crystal & symmetry & case & lab value & theory & remark & result \\
\hline
Al$_{3}$B$_{5}$As$_{8}$ & Pm & - & - & PBE+D3(BJ) & - & crystal density 4.708 g/cm3; mean nearest-neighbour distance 2.078 Å; lattice parameter along the a axis 6.200 Å; b-axis lattice constant 3.295 Å; unit-cell edge length c 12.74 Å; interaxial angle β in the conventional cell 95.68 ° \\
K$_{3}$SbS$_{4}$ & R3c & - & - & PBE & - & m$_{e}$* 0.56 m0 \\
Mn & Im$\bar{3}$m & - & Mn (α (A12), I-43m): ordered moment 0.5 μB (for Mn, 24g1 site) & PBEsol & - & elastic stiffness constant C$_{12}$ 249.9 GPa; elastic stiffness constant C$_{44}$ 146.4 GPa; maximum site-projected spin moment 0.631 μ_B \\
ordered WS$_{0.75}$Se$_{1.25}$ & P3m1 & (0001) in-plane biaxial strain of -2% & - & HSE06@PBE & - & calculated bandgap energy 1.37 eV \\
PtO$_{2}$ & - & 2D sheet & - & PW91 & - & electron affinity (EA) 5.37 eV \\
rhombohedral Sb & - & (0001) in-plane biaxial strain of -2.4% & unstrained Sb (rhombohedral beta-antimony, R-3m): highest zone-centre phonon 150.1 cm⁻¹ (Raman microscopy) & PBEsol & without LO-TO splitting & highest-frequency Γ mode without LO–TO splitting 134 cm-1 \\
ordered Hf$_{0.5}$Ti$_{0.5}$B$_{2}$ & P6/mmm & uniaxial strain ∥ [0001]: +1.2% & - & MACE-MPA-0 (machine-learned potential) & - & mean atomic volume 9.4 A^3/atom \\
ψ-Au$_{3}$In$_{2}$ & - & (0001) in-plane biaxial strain of +1% & unstrained Au3In2 (P-3m1): a = 4.537, c = 5.659 Å (X-ray diffraction) & PBE & - & lattice parameter along the a axis 4.742 Å; unit-cell edge length c 5.723 Å; crystal density 12.22 g/cm3; mean nearest-neighbour distance 2.832 Å; shortest In–neighbor distance in the first coordination shell 2.803 Å; first-shell In bond distance (max.) 3.436 Å \\
GeSi5C5Sn & Cm & - & - & LDA & - & formation enthalpy 0.24 eV per atom \\
B2 YZn & - & - & volume 22.56 Å³/atom (diffraction) & PBEsol & - & mean atomic volume 21.8 A^3/atom \\
KMgAs & P4/nmm & - & - & PW91 & - & formation enthalpy -0.77 eV per atom \\
CdZn$_{5}$S$_{5}$Se & P3m1 & - & - & revPBE+D3(BJ) & - & mean atomic volume 20.6 A^3/atom \\
Ga$_{5}$AlN$_{6}$ & R3 & uniaxial strain ∥ [0001]: -0.5% & - & r2SCAN+D3(BJ) & - & hole effective mass (harmonic mean over directions) 0.501 m0 \\
ordered AlP$_{0.5}$As$_{0.5}$ & R3m & - & - & LDA & - & hole effective mass (harmonic mean over directions) 0.279 m0; Hill-averaged shear modulus G$_{H}$ 43.91 GPa; Hill-averaged Young's modulus 111.8 GPa; elastic stiffness constant C$_{11}$ 149.5 GPa; elastic stiffness constant C$_{12}$ 53.19 GPa \\
SnGe2Te3 & Cm & - & - & LDA & - & calculated bandgap energy 0.25 eV \\
CaCuP & P6$_{3}$/mmc & +1.5% biaxial (0001) strain at constant perpendicular cell length & - & r2SCAN & - & energy relative to the unstrained structure 5.513 meV per atom; average in-plane stress (tensile positive) 3.389 GPa \\
Cu$_{2}$InAlO$_{4}$ & P$\bar{3}$m1 & - & - & PBE & without LO-TO splitting & highest-frequency Γ mode without LO–TO splitting 719 cm-1 \\
ordered Zr$_{0.25}$Ti$_{0.75}$O$_{2}$ & C222 & uniaxial strain ∥ [001]: -2.4% & - & PBE & - & mean atomic volume 12.3 A^3/atom \\
Br$_{2}$Cl$_{3}$F$_{3}$ & Cm & - & - & PBE+D3(BJ) & - & formation enthalpy -0.56 eV per atom \\
SrHfO3 & Imma & - & - & SevenNet-0 (machine-learned potential) & - & mean atomic volume 13.9 A^3/atom \\
LaFeSi & P4/nmm & - & - & SevenNet-0 (machine-learned potential) & without LO-TO splitting & highest-frequency Γ mode without LO–TO splitting 389 cm-1 \\
BaMn$_{2}$As$_{2}$ & I4/mmm & +1% biaxial (001) strain at constant perpendicular cell length & - & CHGNet 0.3.0 (machine-learned potential) & - & energy relative to the unstrained structure 1.175 meV per atom; average in-plane stress (tensile positive) 0.779 GPa \\
Bi$_{2}$TeI & R$\bar{3}$m & (0001) in-plane biaxial strain of -0.75% & - & PBE+D3(BJ) & - & energy relative to the unstrained structure 0.569 meV per atom; average in-plane stress (tensile positive) -0.341 GPa \\
HgZn3Te4 & P3m1 & - & - & PET-OMAD-S (machine-learned potential) & - & compression modulus 46 GPa \\
B2 CoAl & Pm$\bar{3}$m & - & bulk modulus 162 GPa (CsCl type) & r2SCAN & - & compression modulus 199 GPa \\
TaNbO5 & P2/m & +1.5% biaxial strain in the (001) plane & - & PBE & - & energy relative to the unstrained structure 0.977 meV per atom; average in-plane stress (tensile positive) 0.801 GPa \\
NaCl-type InTe & - & uniaxial strain ∥ [001]: -2% & unstrained InTe (tetragonal TlSe-type, I4/mcm): band gap 0.4 eV (77 K, scanning tunnelling spectroscopy) & PBE & - & calculated bandgap energy 0.00 eV \\
hexagonal CdS & - & - & C33 93.8 GPa (hexagonal, single crystal, constant electric field), C44 15 GPa, Poisson's ratio 0.38, longitudinal speed of sound 4.47 km/s, transverse speed of sound 1800 m/s (hexagonal, class 6mm, piezoelectrically stiffened shear mode v4D), Debye temperature 219 K (wurtzite, 0 K) & PBEsol & - & elastic stiffness constant C$_{33}$ 88.86 GPa; elastic stiffness constant C$_{44}$ 13.58 GPa; Voigt-Reuss-Hill Poisson ratio ν$_{VRH}$ 0.379; longitudinal sound speed in the polycrystalline material 4.101 km/s; speed of sound (shear waves, polycrystal) 1.812 km/s; Debye temperature (elastic) 208.0 K \\
Ru$_{3}$CN$_{2}$ & Amm2 & - & - & PBEsol & - & calculated bandgap energy 0.00 eV \\
InAlPSb & R3m & (0001) in-plane biaxial strain of +1.5% & - & LDA & - & mean atomic volume 27.0 A^3/atom \\
R8 Ge & - & - & Ge (Fd-3m): volume 22.63 Å³/atom (298 K, diffraction) & SevenNet-l3i5 (machine-learned potential) & doubtful & mean atomic volume 22.0 A^3/atom \\
NbMoNi$_{6}$ & P$\bar{6}$m2 & - & - & MACE-MPA-0 (machine-learned potential) & - & elastic stiffness constant C$_{44}$ 79.66 GPa; Voigt-Reuss-Hill Poisson ratio ν$_{VRH}$ 0.319; longitudinal sound speed in the polycrystalline material 6.040 km/s; speed of sound (shear waves, polycrystal) 3.116 km/s; Debye temperature (elastic) 451.5 K \\